compound	space group	method	remark	mean atomic volume [A^3/atom]	observed
ordered Ga0.5Al0.5As	No. 26	WC	-	23.2	-
In2AlGaO6	Cm	GGA-PBEsol	-	12.1	-
HfZr2VSe8	No. 12	PBE+D3(BJ)	-	22.8	-
CuO (cupric oxide)	No. 131	PET-OMat-S (machine-learned potential)	-	11.1	CuO (C2/c): volume 10.13 Å³/atom (diffraction)
ordered Hf0.5Zr0.5N	No. 166	GGA-PBEsol	-	11.6	-
In2Ga4ScAlO12	P1	SevenNet-0 (machine-learned potential)	-	12.0	-
CePtSi2	No. 63	MACE-MPA-0 (machine-learned potential)	-	19.0	volume 18.99 Å³/atom (diffraction)
ordered Sn0.75Si0.25	No. 115	GGA-PBE	-	32.1	-
CaGa2	P63/mmc	GGA-PBEsol	-	20.4	-
TiSnS4	No. 74	GGA-PBEsol	-	21.2	-
In4AlGa3S2Se6	No. 156	PBE+D3(BJ)	-	26.0	-
orthorhombic magnesium germanium nitride	-	GGA-PBEsol	-	11.8	-
Mg5ZnO6	No. 12	revPBE	-	10.1	-
CoPt3Ni2	P4/mmm	EAM (force field)	-	12.7	-
NaSbSeTe	No. 160	GGA-PBEsol	-	28.0	-
Ca3ZnF8	No. 221	revPBE	-	13.5	-
Pt2Si	I4/mmm	GGA-PBEsol	-	15.2	volume 15.49 Å³/atom (diffraction)
monoclinic molybdenum ditelluride	-	PBE+D3(BJ)	-	24.0	MoTe2 (P63/mmc): volume 24.96 Å³/atom (diffraction)
RuGeO4	No. 65	GGA-PBEsol	-	10.0	-
CuGaSeS	P4/mmm	GGA-PBEsol	-	16.7	-
ordered NiGe0.5Si0.5	No. 25	SevenNet-0 (machine-learned potential)	doubtful	12.5	-
Ru2GeSi	P21	GGA-PBEsol	-	13.5	-
NiIr3	Pm-3m	MACE-MPA-0 (machine-learned potential)	-	13.8	-
HfNb2C3	No. 71	PET-OMat-S (machine-learned potential)	-	11.8	-